Computed values

tetragonal Ba$_2$TiMnO$_6$ [P4/mmm, no. 123] / SevenNet-l3i5 (machine-learned potential) (remark: not the ground state) / bulk modulus: 147 GPa
HfNbO4 [I-4m2] / MACE-MPA-0 (machine-learned potential) / bulk modulus: 139 GPa
GaAlSe3 [R32] / MACE-MPA-0+D3(BJ) (machine-learned potential) / bulk modulus: 76 GPa
orthorhombic zirconium orthogermanate [Cmmm, no. 65] / SevenNet-l3i5+D3(BJ) (machine-learned potential) / bulk modulus: 213 GPa [experimental value: ZrGeO4 (I41/a): bulk modulus = 238 GPa]
ZrSeTe [P3m1] / DFT-LDA / bulk modulus: 37 GPa
tetragonal Ni$_2$CuAl$_3$ [P4mm, no. 99] / MACE-MPA-0 (machine-learned potential) / bulk modulus: 142 GPa
monoclinic ZrTi$_3$Si$_4$ [Pm, no. 6] / PET-OMat-S (machine-learned potential) / bulk modulus: 142 GPa
zinc-blende GaP [F-43m] / PBE+D3(BJ) / bulk modulus: 86 GPa [experimental value: bulk modulus = 88 GPa (zincblende)]
BiAl3O6 [R3] / DFT-LDA / bulk modulus: 191 GPa
trigonal trimagnesium diphosphide [P$\bar{3}$m1, no. 164] / PET-OMat-S+D3(BJ) (machine-learned potential) / bulk modulus: 68 GPa
Co2Pd2GeSi3 [Pm] / SevenNet-l3i5 (machine-learned potential) / bulk modulus: 159 GPa
YAlN2 [R-3m] / PET-MAD-S 1.6+D3(BJ) (machine-learned potential) / bulk modulus: 192 GPa
beta-brass (CuZn) [Pm$\bar{3}$m, no. 221] / PET-OMat-S (machine-learned potential) / bulk modulus: 115 GPa [experimental value: bulk modulus = 116.2 GPa (298 K, adiabatic)]
Sc [Fm-3m] / DFT (PBEsol) / bulk modulus: 54 GPa [experimental value: Sc (P63/mmc): bulk modulus = 56.6 GPa (CRC Handbook value)]
elemental silicon, at 1.5 GPa / r2SCAN+rVV10 / bulk modulus: 106 GPa [experimental value: Si (diamond, Fd-3m) at ambient pressure: bulk modulus = 97.88 GPa]
Hg2STe [R3m] / Stillinger-Weber (force field) / bulk modulus: 51 GPa
tetragonal KPd$_2$As$_2$ [P4/mmm, no. 123] / PET-OMat-S (machine-learned potential) / bulk modulus: 59 GPa
tetragonal Ba$_3$HfNb$_2$O$_9$ [P4/mmm, no. 123] / MACE-MPA-0 (machine-learned potential) / bulk modulus: 156 GPa
trigonal InGa$_2$N$_3$ [P3m1, no. 156] / DFT-LDA / bulk modulus: 176 GPa
tetragonal Al$_2$NbRu$_3$ [P4/mmm, no. 123] / MACE-MPA-0 (machine-learned potential) / bulk modulus: 216 GPa
trigonal InGaS$_2$ [P3m1, no. 156] / PET-OMat-S+D3(BJ) (machine-learned potential) / bulk modulus: 33 GPa
CdZn4S5 [R3m] / Stillinger-Weber (force field) / bulk modulus: 79 GPa
rhombohedral cadmium metagermanate [R$\bar{3}$c, no. 167] / MACE-MPA-0 (machine-learned potential) / bulk modulus: 177 GPa
tetrataenite (NiFe) / PET-OMat-S (machine-learned potential) / bulk modulus: 171 GPa